Compound & Space group & System & Functional & Remark & Computed band gap [eV] & experimental value \\
\hline
Ag2Ga2SeSTe2 & C2 & +1% biaxial strain in the (001) plane & DFT (LDA) & - & 0.4 & - \\
CdCu$_{2}$SiSTe$_{2}$Se & No. 8 & - & DFT-r2SCAN & - & 0.7 & - \\
Al$_{2}$BP$_{2}$As & No. 119 & - & DFT-HSE06 & - & 1.5 & - \\
Sn$_{2}$Rh$_{3}$Ba & No. 191 & - & HISS & - & 0.0 & - \\
zircon-type HfSiO$_{4}$ & - & - & DSH & - & 8.6 & HfSiO4 (amorphous): band gap 6.0 eV \\
Sr2BiI & R-3m & - & DFT-HSE06 & - & 1.6 & - \\
Mo$_{4}$NbSi & No. 38 & -1% uniaxial strain along [001] & BEEF-vdW & - & 0.0 & - \\
BiTlF6 & R-3 & +1.2% biaxial strain in the (10-10) plane & DFT-HSE06 & - & 3.6 & - \\
Al$_{8}$CoTi$_{2}$ & No. 123 & on the lattice of Zr2CoAl8 & HISS+SOC & - & 0.0 & - \\
HgTl$_{2}$SiSe$_{4}$ & No. 121 & +1.2% shear strain between [110] and [001] & DFT-HSE06 & - & 1.5 & - \\
NbHfZrN$_{3}$ & No. 156 & - & revTPSS & - & 0.0 & - \\
NiGe & No. 129 & - & DFT-PBEsol & - & 0.0 & - \\
Li2CaThTe4 & P2/m & - & DFT-PBEsol & - & 0.9 & - \\
In$_{4}$YAs$_{5}$ & No. 119 & - & DFT-HSE06 & - & 0.7 & - \\
Cu$_{2}$Mo & No. 63 & on the lattice of TiCu2 & HSEsol & - & 0.0 & - \\
ZnLa$_{2}$BaO$_{5}$ & No. 140 & - & HSEsol & - & 4.6 & optical gap 4.7 eV (roughly, from a Tauc plot for an indirect gap, at an unstated temperature, by diffuse reflectance, on a powder) \\
Al$_{3}$Cu$_{2}$ & No. 164 & - & DFT-r2SCAN & - & 0.0 & - \\
Al$_{4}$TeS$_{3}$ & No. 8 & - & r2SCAN+D3(BJ) & - & 1.7 & - \\
ZnHg$_{2}$Mg$_{2}$S$_{5}$ & No. 160 & -2.25% biaxial strain in the (11-20) plane, other dimensions held & DFT-HSE06 & - & 1.6 & - \\
Cu2HgSnTe4 & I-42m & - & DFT-r2SCAN & - & 0.0 & - \\
TaLaBa$_{2}$O$_{6}$ & No. 148 & +2.4% uniaxial strain along [1-100], other dimensions held & DFT-HSE06 & - & 5.0 & - \\
ZnTe & No. 156 & - & TASK & - & 2.5 & ZnTe (F-43m): band gap 2.26 eV \\
Al2PSbO8 & Cmmm & - & r2SCAN+D3(BJ) & - & 2.9 & - \\
NbNiPt & C2/c & +1.5% biaxial strain in the (001) plane & v2-sregTM & - & 0.0 & - \\
SnPbAs$_{2}$ & No. 122 & on the lattice of CdSnAs2 & TASK & - & 0.0 & - \\
InAlN2 & R3m & -1.5% biaxial strain in the (10-10) plane & evGW0@r2SCAN & - & 2.1 & Al0.5In0.5N (alloy, wurtzite, P63mc): optical gap 2.56 eV (film, sputtered on sapphire, degenerate n-type 10^20-10^21 cm-3, Burstein-Moss shifted) \\
Ag2InGaO4 & P-6m2 & - & MS0 & - & 0.5 & - \\
Li2TlAlSe4 & I-4 & -1% biaxial strain in the (001) plane & DD-PBE0 & - & 2.5 & - \\
AuAsS2 & Cm & - & DFT (LDA) & - & 0.0 & - \\
BaSnS3 & R-3c & - & DFT-HSE06 & - & 0.7 & - \\
Cd$_{2}$Tl$_{3}$Cl$_{7}$ & No. 139 & - & DFT-HSE06 & - & 3.7 & - \\
CdCo3O4 & R3m & - & DFT-PBEsol & not the ground state & 0.0 & - \\